[PBE0@PBE] PbGeZr2O6 (P4/mmm): theoretical minimum direct energy gap = 3.834 eV
[PW91] orthorhombic VTiO4 (Cmmm): net spin moment = 0.2 Bohr magnetons per atom
[PBE] orthorhombic GaIn2PAs2 (Imm2), under biaxial strain of +1% in the (100) plane: first-shell As bond distance (max.) = 2.663 Å, perpendicular strain ε_⊥ along the (100) normal = -0.581 %
[LDA] 1T-platinum diselenide (P-3m1), -2.4% strain applied along the [1-100] axis: average volume per atom = 20 A^3/atom; vs measured: unstrained PtSe2 (P-3m1): volume = 20.18 Å³/atom (diffraction)
[PET-MAD-S 1.6 (machine-learned potential)] hexagonal V4HfC3 (P63/mmc), -2% strain applied along the [0001] axis: average volume per atom = 11 A^3/atom
[PBE] monoclinic HfSi3O8 (C2), +0.8% strain applied along the [001] axis: average volume per atom = 18 A^3/atom
[MACE-MPA-0 (machine-learned potential)] trigonal ZnBeTe2 (P3m1): elastic stiffness c44 = 21.65 GPa, isotropic Poisson ratio (VRH) = 0.291, longitudinal wave velocity of the polycrystalline aggregate = 4.156 km/s, transverse acoustic velocity v_T in polycrystalline form = 2.255 km/s, elastic Debye temperature θ_D = 251.8 K
[HSE06@PBE] hexagonal boron nitride (BN) (P-6m2), -2.4% equibiaxial strain in (0001), other strain components zero: theoretical minimum direct energy gap = 6.041 eV; vs measured: BN (hexagonal layered, P63/mmc): smallest direct gap = 6.36 eV (film, 300 K, photocurrent excitation spectroscopy)
[PBEsol] high quartz (silica), under biaxial strain of +3% in the (0001) plane: E_strain = 10.81 meV atom⁻¹, direction-averaged in-plane stress σ_ip (positive for tension) = 4.233 GPa
[WC] SnHfSe4, two-dimensional crystal: work function Φ = 5.8 eV
[r2SCAN] cubic barium titanate (remark: without LO-TO splitting): maximum zone-center phonon frequency (no LO-TO splitting) = 470 cm⁻¹; vs measured: BaTiO3 (tetragonal perovskite, P4mm): highest zone-centre phonon = 520 cm⁻¹ (powder, 300 K, Raman spectroscopy)
[r2SCAN] B3 aluminum antimonide, lattice parameters set to GaSb values: theoretical minimum direct energy gap = 2.213 eV; vs measured: unstrained AlSb (zincblende, F-43m): smallest direct gap = 2.39 eV (at zone centre, extrapolated to 0 K)
[EAM (force field)] rhombohedral CuCo3WTa (R3m): lowest zone-center optical phonon frequency (negative if imaginary) = 64.56 cm⁻¹
[PBE+D3(BJ)] In3GaSe4 (P3m1), +0.75% uniaxial strain along [1-100]: lattice parameter a = 3.982 Å, lattice parameter c = 16.57 Å, density ρ = 5.352 g/cm³, avg. NN distance r_NN = 2.617 Å, shortest Ga–neighbor distance in the first coordination shell = 2.539 Å, first-shell Ga bond distance (max.) = 2.627 Å
[revPBE] TiNb3O8 (Immm), at 4 GPa: average volume per atom = 12 A^3/atom
[PBEsol] rhombohedral GaAlO3 (R32): E_f = -2.5 eV/atom